First-principles data

Zr2PtNi3In2 [P-4m2, No. 115]
functional: BLYP
volume per atom: 17.4 Å³/atom

C8H14O4 [P1], at 1 GPa
functional: rVV10
volume per atom: 7.6 Å³/atom
measured: C8H14O4 (P1) at ambient pressure: volume 8.53 Å³/atom (296 K, diffraction)

SrCa2NP [P4/mmm, No. 123]
functional: r2SCAN
volume per atom: 22.6 Å³/atom

xenon (Xe) [P6_3/mmc, No. 194], P = 4 GPa
functional: rev-vdW-DF2
volume per atom: 41.4 Å³/atom

Ge6TeSe3S2 [P1, No. 1], -3% (001) biaxial strain
functional: SevenNet-l3i5 (machine-learned potential)
volume per atom: 23.9 Å³/atom

HfZrTiNi4As3P [Pm, No. 6], -1% (001) biaxial strain
functional: MACE-MPA-0 (machine-learned potential)
volume per atom: 15.2 Å³/atom

Ni2Au3CuSn6 [P-31m, No. 162], +0.5% (0001) biaxial strain
functional: r2SCAN
volume per atom: 20.0 Å³/atom

Pb4Sn2SeTe5 [P3m1]
functional: MACE-MPA-0 (machine-learned potential)
volume per atom: 33.7 Å³/atom

Ca2Pt2GaSn3 [Cm, No. 8], P = 0.5 GPa
functional: r2SCAN
volume per atom: 21.7 Å³/atom

K5LiSbAs [R3m, No. 160]
functional: PET-OMat-S (machine-learned potential)
volume per atom: 36.1 Å³/atom

KAuO2 [Cmcm]
functional: MACE-MPA-0 (machine-learned potential)
volume per atom: 21.0 Å³/atom
measured: KAuO2 (Pmmm): volume 15.75 Å³/atom (diffraction)

HfTiSi2O8 [P3, No. 143]
functional: r2SCAN
volume per atom: 21.2 Å³/atom

NbRuCoTi [F-43m]
functional: r2SCAN
remark: not the ground state
volume per atom: 14.7 Å³/atom

InAl3PSb3 [Pmm2, No. 25]
functional: MACE-MPA-0 (machine-learned potential)
volume per atom: 28.5 Å³/atom

ordered Sr0.5Ca0.5O [P-3m1, No. 164], P-3m1 ordering, 38% unlike pairs
functional: HSE06
volume per atom: 15.3 Å³/atom

Ni6Cu2SnPb11 [Pm]
functional: r2SCAN
volume per atom: 21.5 Å³/atom

iron monoboride (FeB) [Pnma, No. 62]
functional: PBEsol
volume per atom: 7.7 Å³/atom
measured: volume 8.23 Å³/atom (300 K, diffraction)

Zr4Ti2WBi [Amm2, No. 38]
functional: PBEsol
volume per atom: 20.1 Å³/atom

WPt6Ga [P4/mmm]
functional: r2SCAN
volume per atom: 15.2 Å³/atom

Cr3Fe5 [Cmmm, No. 65], +2% (001) biaxial strain
functional: PBEsol
remark: doubtful
volume per atom: 10.6 Å³/atom

PtAl [R-3m]
functional: OFR2
volume per atom: 14.7 Å³/atom

Hf4C2GeZn [P-6m2, No. 187]
functional: r2SCAN+SOC
volume per atom: 16.0 Å³/atom

POI3 [Pmn21]
functional: HSE06+D3
volume per atom: 40.9 Å³/atom

Ta5Al [C2/m, No. 12]
functional: HSE06
volume per atom: 17.8 Å³/atom